First-principles data

Task: estimate the MACE-MPA-0 (machine-learned potential) result for a nanosheet of ZrSnS4 (remark: without LO-TO splitting).
Answer: ω_max(Γ) 299 cm^-1

Q: What does PBE+D3(BJ) give for 3R-MoSSe (R3m) ([11-20] axis strained uniaxially by +1%) (remark: without LO-TO splitting)?
A: The ω_max(Γ) is 435 cm^-1.
Measurements on MoSSe (Janus 2H-type monolayer, P3m1) find a highest zone-centre phonon of 444 cm⁻¹ (monolayer, 10 K, Raman).